Computed values

Cd2Si2AsSb3 (C2)
functional: PET-OMat-S (machine-learned potential)
shear modulus (Hill average): 23.04 GPa
Young's modulus (Hill average): 59.09 GPa
highest zone-centre vibration of the computed cell: 334.3 cm⁻¹
Poisson's ratio (Hill average): 0.282
longitudinal speed of sound in a polycrystal: 3.873 km/s
transverse speed of sound in a polycrystal: 2.134 km/s

Y3Sc2Al2N7 (R-3m, No. 166)
functional: DFT (PBEsol)
shear modulus (Hill average): 116.9 GPa
Young's modulus (Hill average): 292.6 GPa
elastic constant C11: 352.7 GPa
elastic constant C12: 130.6 GPa
elastic constant C13: 97.26 GPa
elastic constant C33: 409.1 GPa

Mg3BN3 (P4/mmm, No. 123)
functional: MACE-MPA-0 (machine-learned potential)
shear modulus (Hill average): 50.18 GPa
Young's modulus (Hill average): 127.3 GPa
energy relative to the P63/mmc structure: 67.59 meV/atom
Poisson's ratio (Hill average): 0.269
longitudinal speed of sound in a polycrystal: 7.612 km/s
transverse speed of sound in a polycrystal: 4.282 km/s

NaHfZrN3 (C2/m, No. 12)
functional: MACE-MPA-0 (machine-learned potential)
shear modulus (Hill average): 71.41 GPa
Young's modulus (Hill average): 180.2 GPa
highest zone-centre vibration of the computed cell: 599.6 cm⁻¹
energy of mixing from NaHf2N3 and NaZr2N3 in the P-3m1 structure: 5.607 meV/atom
Poisson's ratio (Hill average): 0.262
longitudinal speed of sound in a polycrystal: 5.574 km/s

Mg2Zn4SSe2Te3 (Pm, No. 6)
functional: MACE-MPA-0 (machine-learned potential)
shear modulus (Hill average): 19.35 GPa
Young's modulus (Hill average): 50.87 GPa
highest zone-centre vibration of the computed cell: 309.9 cm⁻¹
energy of mixing from Zn6SSe2Te3 and Mg6SSe2Te3 in the Pm structure: 15.82 meV/atom
Poisson's ratio (Hill average): 0.314
longitudinal speed of sound in a polycrystal: 3.996 km/s

Nb3ReS8 (R3m, No. 160)
functional: rVV10
shear modulus (Hill average): 33.51 GPa
Young's modulus (Hill average): 83.59 GPa
elastic constant C11: 192.5 GPa
elastic constant C12: 51.61 GPa
elastic constant C13: 11.80 GPa

V2CuPd5 (I4/mmm, No. 139)
functional: SevenNet-0 (machine-learned potential)
shear modulus (Hill average): 45.91 GPa
Young's modulus (Hill average): 125.9 GPa
highest zone-centre vibration of the computed cell: 246.3 cm⁻¹
energy of mixing from VCu3 and VPd3 in the P4/mmm structure: -34.56 meV/atom
Poisson's ratio (Hill average): 0.371
longitudinal speed of sound in a polycrystal: 4.736 km/s

Mn3Zn2Al (Cmmm)
functional: PET-OMat-S (machine-learned potential)
shear modulus (Hill average): 67.10 GPa
Young's modulus (Hill average): 164.4 GPa
Poisson's ratio (Hill average): 0.225
longitudinal speed of sound in a polycrystal: 5.339 km/s
transverse speed of sound in a polycrystal: 3.179 km/s
elastic Debye temperature: 440.6 K

Rb2HgTe (Fm-3m, No. 225)
functional: PET-OMat-S+D3(BJ) (machine-learned potential)
shear modulus (Hill average): 9.02 GPa
Young's modulus (Hill average): 22.55 GPa
elastic constant C11: 22.55 GPa
elastic constant C12: 11.21 GPa
elastic constant C44: 12.32 GPa
Poisson's ratio (Hill average): 0.249

MoNi2Cu (P4/mmm)
functional: PET-OMat-S (machine-learned potential)
shear modulus (Hill average): 79.48 GPa
Young's modulus (Hill average): 208.9 GPa
elastic constant C11: 317.1 GPa
elastic constant C12: 100.9 GPa
elastic constant C13: 156.5 GPa
elastic constant C33: 231.1 GPa

Cs2GeCl5I (I4mm, No. 107)
functional: PET-OMAD-S (machine-learned potential)
shear modulus (Hill average): 6.53 GPa
Young's modulus (Hill average): 16.27 GPa
elastic constant C11: 20.66 GPa
elastic constant C12: 6.39 GPa
elastic constant C13: 7.46 GPa
elastic constant C33: 13.47 GPa

Ba2SiGeO6 (P21, No. 4)
functional: rigid-ion Morse (force field)
shear modulus (Hill average): 18.79 GPa
Young's modulus (Hill average): 48.14 GPa
Poisson's ratio (Hill average): 0.281
longitudinal speed of sound in a polycrystal: 3.667 km/s
transverse speed of sound in a polycrystal: 2.025 km/s
elastic Debye temperature: 260.8 K

Si3SnO6 (R-3m)
functional: r2SCAN meta-GGA
shear modulus (Hill average): 83.40 GPa
Young's modulus (Hill average): 208.3 GPa
Poisson's ratio (Hill average): 0.249
longitudinal speed of sound in a polycrystal: 7.586 km/s
transverse speed of sound in a polycrystal: 4.388 km/s

HfSnTe4 (C2/m, No. 12)
functional: rev-vdW-DF2
shear modulus (Hill average): 12.87 GPa
Young's modulus (Hill average): 33.65 GPa
Poisson's ratio (Hill average): 0.307

gray As (R-3m)
functional: PET-OMAD-S (machine-learned potential)
shear modulus (Hill average): 36.22 GPa
Young's modulus (Hill average): 88.46 GPa
elastic constant C11: 120.7 GPa
elastic constant C12: 45.92 GPa
elastic constant C13: 30.20 GPa
elastic constant C33: 58.82 GPa
experimental value: Young's modulus = 75.8 GPa, C11 = 123.6 GPa (α-As), C12 = 19.7 GPa (α-As), C13 = 64.3 GPa (single crystal, ultrasonic pulse echo), C33 = 58.7 GPa (trigonal, single crystal, 298 K)

HfVAl2 (I4/mmm, No. 139)
functional: PET-MAD-S 1.6 (machine-learned potential)
shear modulus (Hill average): 43.60 GPa
Young's modulus (Hill average): 117.4 GPa
elastic constant C11: 145.3 GPa
elastic constant C12: 135.5 GPa
elastic constant C13: 101.2 GPa
elastic constant C33: 178.2 GPa

AgCuSb (F-43m, No. 216)
functional: PET-OMat-S (machine-learned potential)
shear modulus (Hill average): 22.60 GPa
Young's modulus (Hill average): 61.35 GPa
elastic constant C11: 96.60 GPa
elastic constant C12: 59.04 GPa
elastic constant C44: 25.59 GPa
Poisson's ratio (Hill average): 0.357

TiAu4Zn3 (P4/mmm, No. 123)
functional: PET-OMAD-S (machine-learned potential)
shear modulus (Hill average): 27.85 GPa
Young's modulus (Hill average): 78.13 GPa
elastic constant C11: 204.8 GPa
elastic constant C12: 71.85 GPa
elastic constant C13: 126.5 GPa
elastic constant C33: 146.3 GPa

AgBiO3 (C2/m, No. 12)
functional: r2SCAN meta-GGA
shear modulus (Hill average): 13.20 GPa
Young's modulus (Hill average): 37.59 GPa
Poisson's ratio (Hill average): 0.424
longitudinal speed of sound in a polycrystal: 3.557 km/s
transverse speed of sound in a polycrystal: 1.292 km/s
elastic Debye temperature: 175.9 K

Ca2ScTaO6 (P4/mmm, No. 123)
functional: SevenNet-0 (machine-learned potential)
shear modulus (Hill average): 78.95 GPa
Young's modulus (Hill average): 201.2 GPa
elastic constant C11: 239.0 GPa
elastic constant C12: 121.4 GPa
elastic constant C13: 75.35 GPa
elastic constant C33: 317.2 GPa

MoNb2Si2 (P4/mbm, No. 127)
functional: PET-MAD-S 1.6 (machine-learned potential)
shear modulus (Hill average): 102.5 GPa
Young's modulus (Hill average): 259.3 GPa
elastic constant C11: 328.3 GPa
elastic constant C12: 128.1 GPa
elastic constant C13: 124.0 GPa
elastic constant C33: 259.4 GPa

Mo3TiC2Ge2 (P3m1)
functional: PET-OMat-S (machine-learned potential)
shear modulus (Hill average): 90.92 GPa
Young's modulus (Hill average): 236.8 GPa
elastic constant C11: 286.4 GPa
elastic constant C12: 130.1 GPa
elastic constant C13: 167.6 GPa
elastic constant C33: 303.1 GPa

SrMgCu2As2 (P-3m1, No. 164)
functional: PET-OMat-S (machine-learned potential)
shear modulus (Hill average): 22.92 GPa
Young's modulus (Hill average): 61.53 GPa
elastic constant C11: 163.0 GPa
elastic constant C12: 53.05 GPa
elastic constant C13: 35.13 GPa
elastic constant C33: 70.01 GPa

AuIn3P2Te2 (P-4m2)
functional: DFT (PBEsol)
shear modulus (Hill average): 20.35 GPa
Young's modulus (Hill average): 54.59 GPa
elastic constant C11: 85.84 GPa
elastic constant C12: 36.91 GPa
elastic constant C13: 48.67 GPa
elastic constant C33: 76.46 GPa

SnPt3Ge2 (P6/mmm)
functional: PET-OMat-S (machine-learned potential)
remark: doubtful: it relaxed to a cell whose proportions differ from the given one's by over 8%
shear modulus (Hill average): 15.93 GPa
Young's modulus (Hill average): 46.02 GPa
elastic constant C11: 160.7 GPa
elastic constant C12: 154.8 GPa
elastic constant C13: 97.83 GPa
elastic constant C33: 211.9 GPa

ZrOSe (P4/nmm)
functional: PET-OMAD-S (machine-learned potential)
shear modulus (Hill average): 75.99 GPa
Young's modulus (Hill average): 195.9 GPa
elastic constant C11: 245.6 GPa
elastic constant C12: 128.4 GPa
elastic constant C13: 112.6 GPa
elastic constant C33: 203.3 GPa

L10 TaIr
functional: PET-MAD-S 1.6 (machine-learned potential)
shear modulus (Hill average): 85.35 GPa
Young's modulus (Hill average): 226.5 GPa
elastic constant C11: 385.4 GPa
elastic constant C12: 140.5 GPa
elastic constant C13: 124.0 GPa
elastic constant C33: 414.7 GPa

Ga3B2As4Sb (Imm2, No. 44)
functional: PET-OMat-S (machine-learned potential)
shear modulus (Hill average): 44.98 GPa
Young's modulus (Hill average): 112.4 GPa
Poisson's ratio (Hill average): 0.250
Vickers hardness (empirical estimate): 6.792 GPa
longitudinal speed of sound in a polycrystal: 5.051 km/s
transverse speed of sound in a polycrystal: 2.918 km/s

BaPtSe (P63/mmc, No. 194)
functional: DFT (PBEsol)
shear modulus (Hill average): 29.08 GPa
Young's modulus (Hill average): 76.94 GPa
elastic constant C11: 130.9 GPa
elastic constant C12: 80.32 GPa
elastic constant C13: 42.12 GPa
elastic constant C33: 89.65 GPa

Cd4SSeTe2 (Cm, No. 8)
functional: DFT (PBEsol)
shear modulus (Hill average): 14.64 GPa
Young's modulus (Hill average): 39.80 GPa
Poisson's ratio (Hill average): 0.359
longitudinal speed of sound in a polycrystal: 3.439 km/s
transverse speed of sound in a polycrystal: 1.614 km/s
elastic Debye temperature: 173.8 K

VRh3Ga2 (P4/mmm, No. 123)
functional: PET-OMat-S (machine-learned potential)
shear modulus (Hill average): 77.23 GPa
Young's modulus (Hill average): 203.9 GPa
elastic constant C11: 309.1 GPa
elastic constant C12: 95.37 GPa
elastic constant C13: 163.4 GPa
elastic constant C33: 239.9 GPa

Al6NP2As3 (P3m1, No. 156)
functional: PET-OMat-S (machine-learned potential)
shear modulus (Hill average): 20.88 GPa
Young's modulus (Hill average): 57.54 GPa
elastic constant C11: 99.53 GPa
elastic constant C12: 85.69 GPa
elastic constant C13: 41.77 GPa
elastic constant C33: 173.8 GPa